cubic zirconium(IV) oxide | r²SCAN+rVV10 | elastic constant C44 72.44 GPa | Poisson's ratio (Hill average) 0.306 | longitudinal speed of sound in a polycrystal 8.178 km/s | transverse speed of sound in a polycrystal 4.319 km/s | elastic Debye temperature 647.7 K [lab value: C44 = 60 GPa (cubic, single crystal, Y2O3-stabilised, 4-20 wt% Y2O3), Poisson's ratio = 0.31 (cubic, 298 K); ZrO2 (phase not stated): longitudinal speed of sound = 7020 m/s (ceramic, sample density 5.70 g/cm3), transverse speed of sound = 3660 m/s (ceramic, sample density 5.70 g/cm3)]
BaSrPb2O6 (P4/mmm) | MACE-MPA-0 (machine-learned potential) | elastic constant C44 38.50 GPa | Poisson's ratio (Hill average) 0.287 | longitudinal speed of sound in a polycrystal 4.811 km/s | transverse speed of sound in a polycrystal 2.629 km/s | elastic Debye temperature 345.7 K
Mo (Im-3m) | PBEsol | elastic constant C44 107.2 GPa | Drude plasma energy (mean over directions) 8.831 eV | resistivity times mean free path, ρλ (mean over directions) 5.870 10⁻¹⁶ Ω m² | Poisson's ratio (Hill average) 0.305 | longitudinal speed of sound in a polycrystal 6.582 km/s | transverse speed of sound in a polycrystal 3.490 km/s [lab value: C44 = 110 GPa (bcc), plasma energy = 7.5 eV, Poisson's ratio = 0.3 (bcc, 298 K), longitudinal speed of sound = 6.29 km/s (293 K), transverse speed of sound = 3510 m/s, or 3.51 km/s; Mo (Im-3m): product of resistivity and mean free path = 7.7 10⁻¹⁶ Ω m² (film, 295 K, by Fuchs' model, Fuchs-Sondheimer fit of resistivity against thickness)]
Au (gold) | PBE+rVV10L | elastic constant C44 31.17 GPa | Poisson's ratio (Hill average) 0.434 | longitudinal speed of sound in a polycrystal 3.123 km/s | transverse speed of sound in a polycrystal 1.068 km/s | elastic Debye temperature 138.9 K [lab value: C44 = 42.4 GPa (cubic, single crystal, 298 K, adiabatic), Poisson's ratio = 0.44 (293 K), longitudinal speed of sound = 3.24 km/s (approximate), transverse speed of sound = 1200 m/s (293 K, hard drawn), Debye temperature = 164 K (calorimetric, from T-cubed law below 20 K)]
AgCo (P6̄m2) | EAM (force field) | elastic constant C44 37.50 GPa | Poisson's ratio (Hill average) 0.355 | longitudinal speed of sound in a polycrystal 4.590 km/s | transverse speed of sound in a polycrystal 2.174 km/s | elastic Debye temperature 300.2 K
dhcp Pd (P63/mmc) | EAM (force field) | elastic constant C44 38.54 GPa
wurtzite indium monoarsenide (P6₃mc) | GFN1-xTB (tight binding) | elastic constant C44 11.43 GPa | Poisson's ratio (Hill average) 0.372 | Vickers hardness (empirical estimate) 2.233 GPa | longitudinal speed of sound in a polycrystal 3.601 km/s | transverse speed of sound in a polycrystal 1.624 km/s | elastic Debye temperature 179.4 K [lab value: InAs (F-43m): Poisson's ratio = 0.282 (isotropic average of measured elastic constants), longitudinal speed of sound = 4.28 km/s, transverse speed of sound = 2.35 km/s; InAs (sphalerite, F-43m): Vickers hardness = 3.3 GPa; InAs (zincblende, F-43m): Debye temperature = 251 K (0 K, from elastic constants)]
NaMoSO (R3m) | PET-OMAD-S (machine-learned potential) | elastic constant C44 42.46 GPa | Poisson's ratio (Hill average) 0.283 | longitudinal speed of sound in a polycrystal 5.608 km/s | transverse speed of sound in a polycrystal 3.086 km/s | elastic Debye temperature 431.8 K